crystal	symmetry	system	method	remark	result	observed
PtPd2Al	P4/mmm	-	rev-vdW-DF2	-	elastic constant C13 164.5 GPa; elastic constant C33 257.7 GPa; elastic constant C44 99.27 GPa; Poisson's ratio (Hill average) 0.338; longitudinal speed of sound in a polycrystal 4.859 km/s; transverse speed of sound in a polycrystal 2.406 km/s	-
AcLu3O4Se2	Cm	-	PBEsol	-	formation energy -3.0 eV/atom	-
Ti4SiC3	Pm-3m	-	PBEsol	-	volume 11 Å³/atom	-
rhombohedral CsSrP	R-3m, No. 166	-	SOGGA	-	density of states within about 0.2 eV of the Fermi level 0.406 states/eV per atom	-
trigonal CaMg5Sb4	P-3m1, No. 164	-	PBEsol	-	calculated band gap 0.2 eV	-
rhombohedral Cs3TlF4	R3m, No. 160	-	r2SCAN	-	hole mass (harmonic mean over directions) 1.321 m_e	-
hexagonal BaPdAs	P-6m2, No. 187	-	r2SCAN	without LO-TO splitting	highest zone-center phonon 199 cm-1	-
hexagonal BaMgPH	P6_3mc, No. 186	-3% biaxial strain in the (0001) plane	WC	-	volume 22 Å³/atom	-
cubic Ba2ZrSnO6	Fm-3m, No. 225	-	rVV10	-	highest zone-centre vibration of the computed cell 739.8 cm⁻¹	-
tetragonal ScTaAg	P4/nmm, No. 129	-	PBEsol	-	bulk modulus 111 GPa	-
PbCd2S3	Imm2	-	mBJ	-	electron effective mass 0.89 m_e	-
WPtCu	P4/nmm	-2% biaxial strain in the (110) plane	r2SCAN	without LO-TO splitting	highest zone-center phonon 247 cm-1	-
cubic Ba2AlNbO6	Fm-3m, No. 225	+2.4% uniaxial strain along [111], other dimensions held	HSE06+BSE	-	binding energy of the lowest direct exciton 0.770 eV; refractive index at 589 nm with excitons 2.261	-
monoclinic BaGeS2	Pm, No. 6	-	r2SCAN	-	calculated band gap 1.3 eV	-
trigonal Se	-	-	rev-vdW-DF2	-	volume 25 Å³/atom	volume 26.10 Å³/atom (diffraction)
Mg2SiGeBi4	I-4	-	r2SCAN	without LO-TO splitting	highest zone-center phonon 296 cm-1	-
rhombohedral Hf2NSe	R3m, No. 160	-	r2SCAN	-	density of states within about 0.2 eV of the Fermi level 0.547 states/eV per atom; mean Fermi velocity 4.775 10⁵ m/s; Drude plasma energy (mean over directions) 5.122 eV; Drude plasma energy (in the basal plane) 5.006 eV; Drude plasma energy (along c) 5.347 eV; resistivity times mean free path, ρλ (mean over directions) 10.57 10⁻¹⁶ Ω m²	-
InGa4BSb6	P3m1	-	r2SCAN	-	volume 28 Å³/atom	-
BiSb3Se6	Pm	-	rVV10	-	bulk modulus 38 GPa	-
monoclinic NaLa2CsTe4	P2/m, No. 10	-	PBEsol	without LO-TO splitting	highest zone-center phonon 149 cm-1	-
monoclinic Cd6Te5Se	Cm, No. 8	+1.5% biaxial strain in the (010) plane	r2SCAN	-	lowest optical phonon at the zone centre (negative if imaginary) 27.31 cm⁻¹	-
cubic KRb2P	Fm-3m, No. 225	-	PBEsol	-	calculated smallest direct gap 0.848 eV	-
CuIn3P2Te2	P-4m2	-	HSE06	-	calculated band gap 0.8 eV	-
BaMgOPo	P63mc	+1% biaxial strain in the (0001) plane	r2SCAN	-	lowest optical phonon at the zone centre (negative if imaginary) 38.24 cm⁻¹	-
cubic VCu7	Fm-3m, No. 225	-	HISS	without LO-TO splitting	highest zone-center phonon 273 cm-1	-
tetragonal MnFeNi4Cu2N2	I4/mmm, No. 139	-	LDA	not the ground state	density of states within about 0.4 eV of the Fermi level 0.907 states/eV per atom; spin polarisation near the Fermi level -28.90 %; largest spin moment on one atom 2.858 μB	-
rhombohedral V2CGe	R3m, No. 160	-	SevenNet-0 (machine-learned potential)	without LO-TO splitting	highest zone-center phonon 512 cm-1	-
trigonal CsTiO6I	P312, No. 149	-	MACE-MPA-0 (machine-learned potential)	-	volume 18 Å³/atom	-
monoclinic Ba2N2I	C2/c, No. 15	-	PBEsol	-	lowest optical phonon at the zone centre (negative if imaginary) 57.29 cm⁻¹	-
Si3C	P-4m2	-	PBEsol+D3(BJ)	-	volume 14 Å³/atom	-
tetragonal BaMg2AgGe	I4mm, No. 107	-	PBEsol	-	resistivity times mean free path, ρλ (along c) 17.84 10⁻¹⁶ Ω m²	-
CaMn2NAs	Cmcm	-	optB88-vdW	-	largest spin moment on one atom 1.969 μB	-